{"formula": "orthorhombic In5AlP5Sb", "sg": "No. 25", "case": "under uniaxial strain of +2% in the [100] direction, other dimensions fixed", "xc": "PBEsol", "strain energy [meV atom⁻¹]": 3.573, "uniaxial normal stress (compression negative) [GPa]": 2.201}
{"formula": "orthorhombic TiMoGe2Si2", "sg": "No. 22", "xc": "optB88-vdW", "density of electronic states g(E) within roughly 0.2 eV on either side of the Fermi level [states/eV per atom]": 0.408}
{"formula": "TaNbCo6", "sg": "Pmm2", "xc": "HSE06", "calculated E_gap [eV]": 0.00}
{"formula": "In3AlGaPAs4", "sg": "C2", "case": "-3% biaxial strain in the (100) plane", "xc": "HSE06", "remark": "doubtful: the result may have an error that comes from the set-up or the analysis", "direction-averaged in-plane stress σip (positive for tension) [GPa]": -3.085}
{"formula": "tetragonal WCo3Ni4", "sg": "No. 139", "xc": "EAM (force field)", "incompressibility [GPa]": 192}
{"formula": "orthorhombic IrAsTe", "sg": "No. 29", "case": "under uniaxial strain of -2.25% in the [010] direction, other dimensions fixed", "xc": "HSE06", "calculated min. direct gap [eV]": 1.844, "median of the energy distribution of optical transitions [eV]": 4.726, "strain energy [meV atom⁻¹]": 10.98, "uniaxial normal stress (compression negative) [GPa]": -8.115}
{"formula": "Ti3Ru3IrPt2Sn3", "sg": "Imm2", "xc": "HSEsol", "remark": "doubtful: the average over energy may be far from the value at the Fermi level itself, and can even change the other way", "density of electronic states g(E) within roughly 0.4 eV on either side of the Fermi level [states/eV per atom]": 0.218}
{"formula": "Cu2ScIn5P4S4", "sg": "I-42m", "xc": "PBEsol", "ΔEf [eV/atom]": -0.42}
{"formula": "tetragonal Sr4MgTe5", "sg": "No. 139", "xc": "MACE-MPA-0 (machine-learned potential)", "ΔEf [eV/atom]": -1.53}
{"formula": "trigonal RbMgCrI6", "sg": "No. 149", "xc": "PBEsol+DMFT", "largest paramagnetic-state d-shell local moment at long times [Bohr magnetons]": 3.368, "instantaneous d-shell moment (maximum over sites) [Bohr magnetons]": 3.547}
{"formula": "double perovskite Ba2UZnO6", "case": "+4.5% equibiaxial strain in (001), other strain components zero", "xc": "SevenNet-0 (machine-learned potential)", "strain energy [meV atom⁻¹]": 36.56, "direction-averaged in-plane stress σip (positive for tension) [GPa]": 7.058}
{"formula": "tetragonal calcium dioxide (CaO2)", "sg": "No. 139", "case": "at p = 8 GPa", "xc": "HSE06", "relative volume change [%]": -8.694}
{"formula": "trigonal B6NP4As", "sg": "No. 156", "case": "at p = 5 GPa", "xc": "GFN1-xTB (tight binding)", "remark": "doubtful: the gap is so narrow that the bands may be crossed or inverted", "calculated min. direct gap [eV]": 0.099}
{"formula": "tetragonal K2CdCl2Br2", "sg": "No. 139", "xc": "vdW-DF-cx", "electron effective mass [m0]": 0.48}
{"formula": "orthorhombic BaIrBi2", "sg": "No. 63", "xc": "PBEsol", "ΔEf [eV/atom]": -0.43}
{"formula": "rhombohedral FeIr4Si2", "sg": "No. 166", "xc": "PET-OMat-S (machine-learned potential)", "remark": "without LO-TO splitting", "ω_max(Γ) [cm-1]": 330}
{"formula": "tetragonal triuranium silicide", "case": "+2.4% equibiaxial strain in (100), other strain components zero", "xc": "HSE06", "strain energy [meV atom⁻¹]": 25.01, "direction-averaged in-plane stress σip (positive for tension) [GPa]": 8.386}
{"formula": "rock salt tin(II) selenide", "sg": "No. 225", "case": "+0.75% isotropic strain within the (111) plane", "xc": "rMS-RPBEl", "calculated E_gap [eV]": 0.00, "expt.": "unstrained SnSe (orthorhombic GeS type, Pnma): band gap 0.9 eV"}
{"formula": "orthorhombic Zn4S2SeTe", "sg": "No. 39", "xc": "HSE06", "V/N [A^3/atom]": 22.8}
{"formula": "ZrTi2Si2", "sg": "P4/mbm", "xc": "r2SCAN", "unit cell dimension a [Å]": 6.934, "lattice constant c [Å]": 3.391, "density [g/cm^3]": 4.954, "average distance from each atom to its closest neighbor [Å]": 2.565, "distance from zirconium to the closest atom in its first coordination shell [Å]": 2.751, "longest center-to-vertex distance in the Zr coordination polyhedron [Å]": 3.391}
{"formula": "L21 TiCo2Al", "xc": "r2SCAN-L", "total magnetic moment per atom [μB/atom]": 0.25, "expt.": "saturation moment per atom 0.185 μB (L2_1 Heusler)"}
{"formula": "monoclinic Ta2Ge3", "sg": "No. 12", "xc": "MACE-MPA-0 (machine-learned potential)", "V/N [A^3/atom]": 16.7}
{"formula": "orthorhombic MoPO4", "sg": "No. 63", "case": "at p = 15 GPa", "xc": "PBEsol", "remark": "not the ground state", "calculated E_gap [eV]": 0.00}
{"formula": "Nb2MnFeIr2Al2", "sg": "P-4m2", "case": "+0.75% biaxial strain in the (001) plane", "xc": "MACE-MPA-0 (machine-learned potential)", "strain energy [meV atom⁻¹]": 0.810, "direction-averaged in-plane stress σip (positive for tension) [GPa]": 1.208}
{"formula": "orthorhombic HgBrI", "sg": "No. 36", "case": "at p = 1 GPa", "xc": "HSE06+D3", "calculated min. direct gap [eV]": 3.074, "median of the energy distribution of optical transitions [eV]": 6.639, "expt.": "HgBrI (alloy, Cmc21) at ambient pressure: band gap 2.7 eV (approximate absorption edge from UV-vis diffuse reflectance)"}
{"formula": "orthorhombic BeSiSb2", "sg": "No. 43", "xc": "SevenNet-l3i5 (machine-learned potential)", "V/N [A^3/atom]": 24.6}
{"formula": "orthorhombic Ni5Si", "sg": "No. 59", "case": "FM ordering", "xc": "r2SCAN", "density of electronic states g(E) within roughly 0.4 eV on either side of the Fermi level [states/eV per atom]": 0.902, "spin polarisation in the vicinity of the Fermi level [%]": -38.00, "largest atomic spin magnetic moment [Bohr magnetons]": 0.447}
{"formula": "tetragonal Ta2Cu3", "sg": "No. 139", "xc": "LDA", "density of electronic states g(E) within roughly 0.2 eV on either side of the Fermi level [states/eV per atom]": 0.812}
{"formula": "tetragonal CoPt4", "sg": "No. 139", "xc": "r2SCAN-L", "total magnetic moment per atom [μB/atom]": 0.62}
{"formula": "TaPt6Sb", "sg": "P4/mmm", "xc": "MACE-MPA-0 (machine-learned potential)", "Hill shear modulus [GPa]": 26.77, "VRH Young's modulus [GPa]": 76.95, "C11 [GPa]": 271.6, "C12 [GPa]": 189.3, "C13 [GPa]": 172.7, "C33 [GPa]": 239.9}
{"formula": "triclinic HfTiMo2O10", "sg": "No. 2", "xc": "HSE06", "calculated E_gap [eV]": 3.81}
{"formula": "Ba3In2O6", "sg": "I4/mmm", "xc": "r2SCANh", "calculated min. direct gap [eV]": 2.649, "median of the energy distribution of optical transitions [eV]": 9.000}